Simulation summary

When K2NaCrF6 (Fm-3m) is measured, the volume is 14.17 Å³/atom (293 K, diffraction). We ran HSE06 on K2NaCrF6 [Fm-3m] and found that its cell volume per atom is 14 Å³ per atom.
We ran LDA on Pd<sub>2</sub>Nb [I4/mmm] and found that its calculated bandgap is 0.0 eV.
We ran HSE03 on the (110) face of NbZr<sub>2</sub>HfN<sub>4</sub> [P4/mmm] (9.0 Å film) and found that its calculated bandgap is 0.0 eV.
We ran PBEsol on V substituting for Ta in TaWMo3 [I4mm] (20% V) and found that its N(E) within ~0.4 eV of E<sub>F</sub> is 0.463 states/eV per atom.
When Ga substituting for In (site 1 of 3) in CoIn6 [P4/mmm] (1 in 24) is calculated with r²SCAN, the N(E) within ~0.4 eV of E<sub>F</sub> is 0.570 states/eV per atom.
When In<sub>Al</sub> (site 1 of 3) in Al<sub>3</sub>GaPSb<sub>3</sub> [Pm] (1 in 12) is calculated with DD-r2SCANH, the calculated maximum gap around the Fermi energy is 1.104 eV and the calculated energy of the lowest unoccupied state relative to the highest occupied state is 1.104 eV.
When Cr<sub>Mo</sub> (site 1 of 3) in Mo<sub>3</sub>W<sub>3</sub>TaN<sub>7</sub> [Cm] (1 in 9) is calculated with r²SCAN, the substitution energy is -1.1 eV.
We ran TM on a freestanding sheet of MoWS<sub>2</sub>Te<sub>2</sub> [Pm] (1 layer) (remark: doubtful: it includes the strain energy of another functional's geometry) and found that its formation energy from the elements is -0.6 eV/atom.
When the (010) face of BiAuCaSe<sub>3</sub> [P2<sub>1</sub>/m] (8.1 Å film) is calculated with HSE06, the calculated bandgap is 1.8 eV.
We ran r2SCAN+SOC on V<sub>Ir</sub><sup>×</sup> in InAgIrMg [F-43m] (32-atom cell) and found that its N(E) within ~0.4 eV of E<sub>F</sub> is 0.355 states/eV per atom.
When Sn<sub>Ga</sub> (site 1 of 5) in Ga<sub>7</sub>CuBa<sub>2</sub> [C222] (1 in 21) is calculated with PBEsol, the N(E) within ~0.4 eV of E<sub>F</sub> is 0.339 states/eV per atom.
We ran PBEsol on lutetium tantalate [C2/m] and found that its θ<sub>D</sub> from elastic constants is 330.6 K.
We ran r²SCAN on the (100) face of SnPd<sub>7</sub>Ge<sub>2</sub> [I4/mmm] (6.0 Å film) and found that its γ<sub>surf</sub> is 1.3 J m⁻².
When In<sub>2</sub>NaI<sub>3</sub> [Immm] is calculated with PET-OMat-S (machine-learned potential), the formation energy from the elements is -0.8 eV/atom.
When PtCa<sub>2</sub>P [Amm2] is calculated with PBEsol, the S-wave velocity of the polycrystalline material is 2.281 km s⁻¹ and the θ<sub>D</sub> from elastic constants is 269.0 K.
When a neutral Ru-on-Sc antisite (4-fold site) in Sc4RuZn [P4/mmm] (24-atom cell) is calculated with PBEsol (remark: doubtful: the moment doesn't fit the electron count, so bands are partly filled on this k-mesh), the calculated energy of the lowest unoccupied state relative to the highest occupied state is 0.000 eV.
We ran r²SCAN on Al<sub>8</sub>LaMg<sub>3</sub> [P3m1] (remark: doubtful: the k-mesh, or the interpolation on it, may be too coarse) and found that its unit cell dimension a is 5.556 Å and its length of lattice vector c is 8.762 Å.
We ran r²SCAN on V<sub>Ag</sub><sup>×</sup> (site 1 of 4) in Ag<sub>7</sub>Au<sub>4</sub>Sb [C2/m] (36-atom cell) and found that its average nearest-neighbor outward relaxation at the defect site is -0.048 Å and its maximum atomic displacement in the host lattice is 0.108 Å.
When the (110) surface of Hf2Zr2TiN5 [I4mm] (6.7 Å film) is calculated with r²SCAN, the electron work function is 2.2 eV.
When the (010) surface of Ni3AgSn3 [Cm] (6.1 Å film) is calculated with HSE06, the calculated bandgap is 0.0 eV.
We ran HSEsol on TaHf<sub>2</sub>S<sub>4</sub>Se<sub>2</sub> [P3m1] and found that its N(E) within ~0.4 eV of E<sub>F</sub> is 0.217 states/eV per atom.
We ran PBEsol on Cd<sub>Mg</sub> in Cu<sub>2</sub>ScMg [Fm-3m] (1 in 8) and found that its substitution energy is 0.0 eV.
We ran r2SCAN+SOC on Te<sub>i</sub><sup>×</sup> in La<sub>8</sub>P<sub>3</sub>NTe<sub>4</sub> [R-3m] (32-atom cell, from the pure elements) (remark: doubtful: it includes the strain energy of another functional's geometry) and found that its energy of formation is -1.5 eV.
When Al<sub>5</sub>NiRu<sub>4</sub> [C2/m] is calculated with r2SCAN+rVV10, the N(E) within ~0.4 eV of E<sub>F</sub> is 0.517 states/eV per atom.
When the (001) face of Ni<sub>7</sub>Co<sub>4</sub>Fe [P-1] (12.0 Å film) is calculated with BEEF-vdW, the calculated bandgap is 0.0 eV.
When NdP<sub>5</sub> [P2<sub>1</sub>/m] is calculated with PBEsol, the spin polarization near E<sub>F</sub> is 82.70 % and the maximum local spin moment is 3.103 μB.
When MoPtNi2 [I4/mmm] is calculated with PET-OMat-S (machine-learned potential), the frequency of the lowest Γ-point optical mode (negative values denote imaginary frequencies) is 142.2 cm⁻¹.
We ran SevenNet-0 (machine-learned potential) on the (100) face of CuGdOSe [P4/nmm] (7.8 Å film) and found that its γ<sub>surf</sub> is 0.8 J m⁻².
When the (001) face of SnGeO<sub>4</sub> [C2/m] (7.4 Å film) is calculated with rigid-ion Morse (force field), the γ<sub>surf</sub> is 1.0 J m⁻².
When the (110) face of HC<sub>2</sub>N<sub>3</sub> [Cmc2<sub>1</sub>] (7.7 Å film) is calculated with r²SCAN, the γ<sub>surf</sub> is 0.3 J m⁻².
When the (110) face of Sn<sub>2</sub>Ca<sub>2</sub>AsP [P4mm] (8.9 Å film) is calculated with r²SCAN, the γ<sub>surf</sub> is 0.5 J m⁻².
When InNi<sub>2</sub>Np<sub>2</sub> [P4/mbm] is calculated with PBEsol+SOC (remark: not the ground state), the N(E) within ~0.2 eV of E<sub>F</sub> is 2.523 states/eV per atom, the maximum local spin moment is 2.979 μB and the max. abs. orbital moment on a single atom is 2.920 μB.